- V5Ge3 (space group #140): PET-OMATPES (a learned potential that was trained on r2SCAN), at its own relaxed structure and not DFT's enthalpy of formation -0.42 eV per atom; vs observed: formation enthalpy = -331.8 kJ/mol (tetragonal, 298 K)
- Co2Si (space group Pnma): BEEF-vdW spin contribution to the Co magnetic moment 0.71 μ_B
- pyrite-type RuS2 (space group Pa-3), on the r2SCAN structure: DD-RSH-CAM with spin-orbit coupling calculated energy gap 1.62 eV; vs observed: band gap = 1.4 eV (laurite, approximate value)
- HgCdSBr (space group #65): r2SCAN cell parameter a 9.611 angstrom, unit-cell parameter b 16.883 angstrom
- MgTa2O6 (space group P42/mnm): r2SCAN+rVV10, corrected for spin-orbit coupling enthalpy of formation -3.17 eV per atom
- CuB2O4 (space group #122), r²SCAN-relaxed geometry: HSE06 (remark: on the structure from r²SCAN) high-frequency dielectric constant 3.15
- vulcanite CuTe: r2SCAN cell parameter a 3.274 angstrom, unit-cell parameter b 3.984 angstrom, c 7.372 angstrom; vs observed: a = 3.1, b = 4.02, c = 6.86 Å (diffraction, on the paper's own axes)
- Heusler Ru2VSi: r2SCAN0 spin contribution to the V magnetic moment 1.08 μ_B
- Sr2(VO)3(SeO3)5 (space group #62): HSEsol (remark: in its own antiferromagnetic order) magnetic moment per atom 0.00 μB/atom
- MgNi3C (space group Pm-3m): r2SCAN+D4 magnetic moment per atom 0.11 μB/atom
- CdMoTeO6 (space group #113): RPBE (remark: it relaxed far from the starting structure) enthalpy of formation -1.39 eV per atom
- zinc-blende HgSe: r2SCAN0 cell parameter a 6.137 angstrom; vs observed: a = 6.085 Å (tiemannite, synthetic, X-ray diffraction)
- KPb2Cl5 (space group #14): B3LYP calculated energy gap 4.79 eV; vs observed: band gap = 4.79 eV (monoclinic)
- spinel LiTi2O4 (space group #227): PBE+D3 atomic volume 10.4 Å3/atom; vs observed: volume = 10.55 Å³/atom (diffraction)
- Er2CdS4 spinel: r2SCAN+D4 atomic volume 24.6 Å3/atom; vs observed: volume = 24.42 Å³/atom (diffraction)
- rock-salt LaP (space group Fm-3m): r2SCAN atomic volume 28.0 Å3/atom; vs observed: volume = 27.34 Å³/atom (diffraction)
- alpha-FeP4: vdW-DF-cx atomic volume 14.2 Å3/atom; vs observed: FeP4 (C2221): volume = 14.13 Å³/atom (diffraction)
- Ti3AlC2 MAX phase: RPBE bulk modulus B_0 151 GPa; vs observed: bulk modulus = 156 GPa (MAX phase)
- KCu3S2 (space group #12): revPBE atomic volume 19.1 Å3/atom; vs observed: volume = 18.23 Å³/atom (diffraction)
- FeSi-type ReSi: optB86b-vdW enthalpy of formation -0.26 eV per atom; vs observed: formation enthalpy = -52.7 kJ/mol (cubic, 298 K, uncertainty 20.9 kJ/mol)
- Na3VB6O13 (space group P212121), on the r2SCAN structure: DD-RSH-CAM calculated direct gap E_g^dir 8.07 eV
- GdAl2 (space group #227): PBEsol magnetic moment per atom 2.46 μB/atom; vs observed: saturation moment per atom = 2.37 μB (MgCu2 type, single crystal, 4.2 K, induction magnetometry)
- FeBr2 (space group #164): BEEF-vdW (remark: in its own antiferromagnetic order) magnetic moment per atom 0.00 μB/atom; vs observed: saturation moment per atom = 1.416 μB (in a saturating field, 4.2 K, magnetization above the metamagnetic transition at 3.15 T)
- Ba4Ru3O10 (space group #64): HSEsol elastic constant C33 177 GPa, elastic constant C44 56.7 GPa, elastic constant C66 49.2 GPa
- NbN (space group #225): rVV10 orientation-averaged shear modulus G 115 GPa, Young's modulus of a randomly oriented polycrystal 306 GPa, orientation-averaged Poisson's ratio 0.326, elastic constant C11 626 GPa, elastic constant C12 126 GPa, elastic constant C13 126 GPa; vs observed: shear modulus = 165 GPa (Voigt average of elastic constants measured by neutron scattering), Young's modulus = 360 GPa (cubic, 298 K), Poisson's ratio = 0.26 (sound velocity), C11 = 608 GPa (295 K, neutron scattering), C12 = 134 GPa (295 K, neutron scattering)
- KNb3O8 (space group #63): PBEsol NAC-corrected ω_max at Γ 982 cm⁻¹
- spinel Na2WO4: rVV10 cell parameter a 9.144 angstrom; vs observed: a = 9.13 Å (298 K, diffraction)
- InVO4 (space group #63): MS2 orientation-averaged shear modulus G 43.0 GPa, Young's modulus of a randomly oriented polycrystal 110 GPa, orientation-averaged Poisson's ratio 0.280, elastic constant C11 208 GPa, elastic constant C12 65.7 GPa, elastic constant C13 75.2 GPa
- cubic GaP: revPBE enthalpy of formation -0.43 eV per atom; vs observed: formation enthalpy = -24 kcal/mol (298 K)
- Tl6SI4 (space group #128): r2SCAN-L atomic volume 39.4 Å3/atom; vs observed: volume = 36.69 Å³/atom (293 K, diffraction)
- half-Heusler LiCdP (space group F-43m): PBE+D3 cell parameter a 6.017 angstrom; vs observed: a = 6.087 Å (MgAgAs type)
- rock-salt EuTe (space group Fm-3m): r2SCAN binding energy per atom relative to free atoms 4.19 eV per atom